Task: estimate the DFT (PBE) result for YLuO$_3$ (yttrium lutetium oxide) (space group No. 156) (cell parameters taken from LaLuO$_3$) (remark: without LO-TO splitting).
Answer: highest Γ-point phonon frequency 465 cm⁻¹

Q: What does DFT (PBE) give for MgHfSi2O7 (space group C2)?
A: The harmonic mean of the directional hole effective masses is 2.565 m_0.

Task: estimate the RPBE result for silver perrhenate (space group No. 88) (remark: doubtful).
Answer: harmonic mean of the directional hole effective masses 3.415 m_0

Q: What does DFT (PBEsol) give for Ta$_5$MoN$_6$ (tantalum molybdenum nitride) (space group No. 187) ((0001)-plane biaxial strain: +1.2%)?
A: The D(E) averaged from about 0.4 eV below to about 0.4 eV above E$_F$ is 0.167 states/eV per atom, the strain energy E$_s$ is 7.223 meV/atom and the mean in-plane normal stress in the tension-positive convention is 9.199 GPa.

Q: What does PW91 give for a sheet of BiSbSeTe2 (remark: doubtful)?
A: The conduction band minimum below the vacuum level is 5.05 eV.

Q: What does SevenNet-l3i5 (machine-learned potential) give for HfTi2Cr2N5 (space group R3m) (remark: without LO-TO splitting)?
A: The highest Γ-point phonon frequency is 585 cm⁻¹.

Q: What does MACE-MPA-0+D3(BJ) (machine-learned potential) give for CuAsBr$_4$ (space group No. 12) (under 0.5 GPa)?
A: The lowest ω$_{opt}$(Γ) (< 0 if imaginary) is -38.04 cm⁻¹.

As measured, Te (P3221) has a volume of 33.99 Å³/atom (diffraction).
Q: What does PET-OMAD-S+D3(BJ) (machine-learned potential) give for trigonal tellurium (remark: doubtful)?
A: The volume is 29.7 Å3/atom.

Q: What does r2SCAN meta-GGA give for K$_3$W$_4$N$_{12}$ (potassium tungsten nitride) (space group No. 229) (under 8 GPa)?
A: The D(E) averaged from about 0.4 eV below to about 0.4 eV above E$_F$ is 0.670 states/eV per atom.

Task: estimate the DFT (PBE) result for InBSb$_2$ (space group No. 160).
Answer: volume 27.1 Å3/atom

Task: estimate the DFT (PBE) result for Li2TaNbO6 (space group R-3).
Answer: isotropic shear modulus μ (Hill approximation) 98.52 GPa, Hill Young's modulus E$_H$ 240.4 GPa, C11 264.5 GPa, C12 50.40 GPa and C13 97.87 GPa

As measured, SnS2 (P-3m1) has a band gap of 2.28 eV (single crystal, p-type, halogen-free vapor transport, 5% excess sulfur).
Q: What does HSE06 hybrid DFT give for 2H-tin(IV) sulfide?
A: The calculated energy band gap is 2.08 eV.

Task: estimate the DFT (PBEsol) result for SnGeSi$_2$O$_8$ (space group No. 47).
Answer: d$_{max}$ from Ge to its first coordination shell 1.974 Å

Q: What does r2SCAN meta-GGA give for MgScSe2I (space group I-4m2) (at 6 GPa)?
A: The volume is 26.5 Å3/atom.

Q: What does SevenNet-l3i5 (machine-learned potential) give for Cu$_2$HgSiO$_4$ (space group No. 164)?
A: The volume is 12.5 Å3/atom.

Q: What does BLYP give for SrZrN2 (space group R-3m) (-2.4% biaxial strain in the (0001) plane, other dimensions held)?
A: The strain energy E$_s$ is 21.02 meV/atom and the mean in-plane normal stress in the tension-positive convention is -9.649 GPa.

Q: What does optB86b-vdW give for a 2D form of HfMoS$_4$ (hafnium molybdenum sulfide)?
A: The work function is 5.69 eV.

Task: estimate the PBE+D3(BJ) result for fluorite-type silicon dioxide (space group No. 225).
Answer: ΔE (vs. P213 phase) 1060 meV/atom

Q: What does DFT (PBE) give for La$_5$AlO$_9$ (lanthanum aluminum oxide) (space group No. 146)?
A: The harmonic mean of the directional hole effective masses is 5.657 m_0.

Task: estimate the optB88-vdW result for Ge5Si (space group Imm2) (-0.5% biaxial strain in the (001) plane).
Answer: strain energy E$_s$ 0.421 meV/atom and mean in-plane normal stress in the tension-positive convention -0.579 GPa

Task: estimate the r2SCAN meta-GGA result for a 2D form of Pt$_2$SSe$_3$ (+2.4% in-plane biaxial strain).
Answer: calculated energy band gap 1.38 eV

Task: estimate the GFN1-xTB (tight binding) result for HfTi$_3$N$_4$ (hafnium titanium nitride) (space group No. 65) (applied [100]–[010] shear of +2.25%).
Answer: strain energy E$_s$ 1.642 meV/atom and σ$_{shear}$ 2.481 GPa

Measurements on ZrO2 (monoclinic, P21/c) find a formation enthalpy of -1100.6 kJ/mol (298 K).
Q: What does r2SCAN meta-GGA give for zirconium oxide (space group No. 137)?
A: The E$_{form}$ is -3.78 eV per atom.

Q: What does DFT (PBE) give for Al$_2$PAs (space group No. 160) ((0001)-plane biaxial strain: +1.5%)?
A: The strain energy E$_s$ is 4.982 meV/atom and the mean in-plane normal stress in the tension-positive convention is 2.393 GPa.

Task: estimate the DFT (PBEsol) result for Ag$_3$AsO$_3$ (space group No. 161).
Answer: lattice constant a 8.004 Å, c 10.41 Å, D$_{calc}$ 7.701 g cm⁻³, mean nearest-neighbour distance 1.977 Å, shortest Ag–X distance (X in the first shell) 2.238 Å and d$_{max}$ from Ag to its first coordination shell 2.512 Å

Task: estimate the MACE-MPA-0 (machine-learned potential) result for the Cu-Al compound CuAl$_3$ (space group No. 221).
Answer: volume 15.0 Å3/atom

Q: What does LDA (VWN) give for the Rh-Co compound RhCo (space group No. 166)?
A: The D(E) averaged from about 0.2 eV below to about 0.2 eV above E$_F$ is 1.614 states/eV per atom, the mean Fermi speed is 3.570 10⁵ m/s, the spin polarization ratio near the Fermi energy is -6.98 % and the max. atomic spin moment m$_s$ is 1.586 Bohr magnetons.

Task: estimate the r2SCAN meta-GGA result for Cs3NbAl2C3 (space group P-62m) (remark: doubtful: it includes the strain energy of another functional's geometry).
Answer: E$_{form}$ 0.40 eV per atom

Experiment gives Mo (Im-3m) a C44 of 110 GPa (single crystal, 293 K, ultrasonic), a Poisson's ratio of 0.31 (polycrystal, arc-cast), a longitudinal speed of sound of 6.3 km/s, a transverse speed of sound of 3350 m/s (bcc) and a Debye temperature of 450 K (calorimetric, low-temperature limit).
Q: What does DFT (PBEsol) give for Mo (space group Im-3m)?
A: The C44 is 107.2 GPa, the polycrystalline Poisson's ratio ν (Hill average) is 0.304, the aggregate compressional wave velocity V$_P$ is 6.541 km/s, the transverse sound velocity v$_t$ of the polycrystalline aggregate is 3.469 km/s and the Θ$_D$ (elastic) is 464.7 K.

Q: What does DFT (PBEsol) give for GaAl2Sb3 (space group P3m1)?
A: The calculated lowest direct bandgap is 0.478 eV.

Q: What does r2SCAN meta-GGA give for LaYIn$_2$O$_6$ (lanthanum yttrium indium oxide) (space group No. 156) (under 9 GPa)?
A: The harmonic mean of the directional hole effective masses is 3.803 m_0.

Task: estimate the DFT (PBEsol) result for a 2D form of PdNb$_2$S$_6$ (palladium niobium sulfide) (+2% in-plane biaxial strain).
Answer: work function 5.74 eV